Calculated properties

crystal; symmetry; system; measured; theory; volume [A^3/atom]
UCd2O5; C2/c; (001) biaxial strain, ε = +2%; -; PET-MAD-S 1.6 (machine-learned potential); 14.8
Ba2Pb4HfO8; I4/mmm; at 6 GPa; -; SG4; 17.5
MoRu8; I4/mmm; -; -; BEEF-vdW; 14.2
UNi4Al; F-43m; -; -; r²SCAN+rVV10; 13.1
V2Sb; I4/mmm; -; -; vdW-DF-C09; 15.7
Hf2CN; C2/m; under 1.5 GPa pressure; -; DFT-r2SCAN; 11.9
C7H6ClN3O4S2; P1; (001) biaxial strain, ε = +0.5%; unstrained C7H6ClN3O4S2 (P1): volume = 11.34 Å³/atom (130 K, diffraction); rVV10; 11.4
GeCl2Br2; C2/c; under 4.5 GPa pressure; -; r²SCAN+D3(BJ); 24.5
ordered Sn0.5Si0.5O2; P312; (0001) biaxial strain, ε = +1.5%; -; rigid-ion Morse (force field); 20.7
BaSr2Co3O6; C2; -; -; DFT-HSE06; 15.8
C23H11F5Se2S2; P-1; -; -; rVV10; 11.7
NiAs-type TiTe; P63/mmc; at 1.5 GPa; TiTe (P63/mmc) at ambient pressure: volume = 20.34 Å³/atom (diffraction); r²SCAN+D3(BJ)-ATM; 20.6